DFT results

YPd2Ga in Fm-3m | PBEsol+DMFT | theoretical Eg: 0.00 eV
FeRh4 in I4/m | DFT-LDA (remark: not the ground state) | theoretical Eg: 0.00 eV
Ag2CdSiSSe3 in Cm, (001) in-plane biaxial strain of +2% | DFT-LDA | theoretical Eg: 0.18 eV
Al2In2AsBi3 in Pmm2 | r2SCAN+D3(BJ) | theoretical Eg: 0.00 eV
Be2CdHgSe4 in I-4 | mTASK | theoretical Eg: 2.42 eV
Ca2Li3 in P-3m1 | WC | theoretical Eg: 0.00 eV
Mg2AuN in R-3m | HSE | theoretical Eg: 0.00 eV
NaMgCuF6 in P312 | TASK | theoretical Eg: 1.94 eV
Ce2O2Te in P-3m1 | SOGGA | theoretical Eg: 0.00 eV [measured: Ce2O2Te (I4/mmm): optical gap = 2.1 eV (roughly, at an unstated temperature, from a diffuse-reflectance Tauc plot, on a powder)]
TiS2 in P63mc, under biaxial strain of +2.4% in the (0001) plane, other dimensions fixed | HSE12 | theoretical Eg: 1.29 eV [measured: unstrained TiS2 (C6, P-3m1): optical gap = 0.7 eV (298 K, Ti1+xS2, x near 0)]
Li3BrI2 in I4/mmm | r2SCANh | theoretical Eg: 5.65 eV
Ba2PtAgN in P4/mmm | SOGGA | theoretical Eg: 0.00 eV
LuSnO2 in C2/m | optPBE-vdW | theoretical Eg: 0.00 eV
In4N2PSb in P3m1, (0001) in-plane biaxial strain of -1% | r2SCAN+D3(BJ)-ATM | theoretical Eg: 0.00 eV
RbNaOsO4 in I-4 | r²SCAN | theoretical Eg: 1.48 eV
geikielite (MgTiO3) | MS0 | theoretical Eg: 4.07 eV [measured: band gap = 3.7 eV (geikielite)]
RbNa2H3 in Immm | HSE | theoretical Eg: 4.02 eV
BaAu2P2 in P21/m | HSE | theoretical Eg: 0.00 eV
GaAlPSb in P-4m2 | r²SCAN | theoretical Eg: 0.71 eV
RhNiCuSn in F-43m, same cell size and shape as RhNiCuGa | DFT-LDA | theoretical Eg: 0.00 eV
CaMgSbCl in R-3m | vdW-DF3-opt1 | theoretical Eg: 1.53 eV
Ga2Se2Te in I41md | HSE | theoretical Eg: 2.60 eV
Ba2MgCdZn2Se6 in C2/m, (010) in-plane biaxial strain of -1.6% | HSE | theoretical Eg: 2.70 eV
Ag2ZnI4 in I-4 | HISS+SOC | theoretical Eg: 3.26 eV